crystal, symmetry, functional, volume per atom [Å³/atom], experiment
C16H17ClN2O3, "P-1, #2", r2SCAN+rVV10, 9, -
RuVLiSi, "F-43m, #216", DFT (r2SCAN), 12, -
CuSr2Te2F2, "P-4m2, #115", DFT (r2SCAN), 23, -
Tl2Bi2USe6, C2/m, r2SCAN+rVV10, 32, -
Cu5IrY6, "Cmmm, #65", DFT (r2SCAN), 21, -
CoGe3, I41/acd, DFT (r2SCAN), 15, -
HgLiKS2, "I-4m2, #119", DFT (r2SCAN), 23, -
Mn2MoGe, I4/mmm, DFT (r2SCAN), 14, -
Pt2PdBa, "R-3m, #166", DFT (r2SCAN), 20, -
PtAg14Au, Amm2, DFT (r2SCAN), 17, -
Zr4SnSb7, Pm, DFT (r2SCAN), 24, -
Cd6SnO8, Fm-3m, DFT (r2SCAN), 14, -
C16H14O6, "P-1, #2", r2SCAN+rVV10, 9, -
La12Co6Si, Im-3, DFT (r2SCAN), 27, -
LiAlOS, Pmc21, DFT (r2SCAN), 15, -
GaTh2, "I4/mcm, #140", DFT (r2SCAN), 28, volume 27.75 Å³/atom (diffraction)
RbMnP2O8, "P-1, #2", r2SCAN+U, 14, -
C2H8Cl5Hg2N, P21/c, r2SCAN+rVV10, 15, -
SrFe5P3, Cmcm, DFT (r2SCAN), 15, -
Pd8SiP2, "C2/m, #12", DFT (r2SCAN), 14, -
HfNiBaS3, "Cmcm, #63", DFT (r2SCAN), 20, -
CaP4O11, "P2_1/c, #14", DFT (r2SCAN), 15, -
Au4Ag, "I4/m, #87", DFT (r2SCAN), 17, -
CdCaLi2Cl6, "R3, #146", DFT (r2SCAN), 23, -